Computed values

An isolated sheet of HfSSe (C2/m) (3 layers) was studied in HSE06@PBE, where its ionization potential equals 6.23 eV.
Within HSEsol, the (001) surface of rutile SnO2 (P42/mnm) (6.5 Å film) is found to have an ionization potential of 8.27 eV. In the lab, SnO2 (rutile, P42/mnm) shows an ionisation energy of 8.5 eV.
A (100) slab of Al₅PAs₄ (I4̄) (17.8 Å film) was studied in HSE06@PBE, where its ionization potential equals 4.98 eV.
A (100) slab of In₂GaAs₃ (Imm2) (8.4 Å film) was studied in PBEsol, where its ionization potential equals 4.93 eV.
Within optB88-vdW, an isolated sheet of tungsten disulphide (WS₂) (P6₃/mmc) (1 layer) is found to have an ionization potential of 5.93 eV. Experimentally, WS2 (R3m) has an ionisation energy of 5.74 eV (film, 1 layer).
A sheet of 6H-CdI2 (P-3m1) (3 layers) was studied in PBEsol, where its ionization potential equals 6.26 eV.
The (11-20) surface of In2GaAlN4 (P3m1) (5.1 Å film) was studied in PBE, where its ionization potential equals 5.17 eV.
Within PBEsol, a (010) slab of Sc₂TiSiO₇ (Cm) (4.4 Å film) is found to have an ionization potential of 5.14 eV.